C20H20Cl2N2O4 (P-1): theory against experiment

Volume. Measurements give 10.02 Å³/atom (100 K, diffraction). Calculations give 9.58 Å³/atom with r2SCAN+rVV10.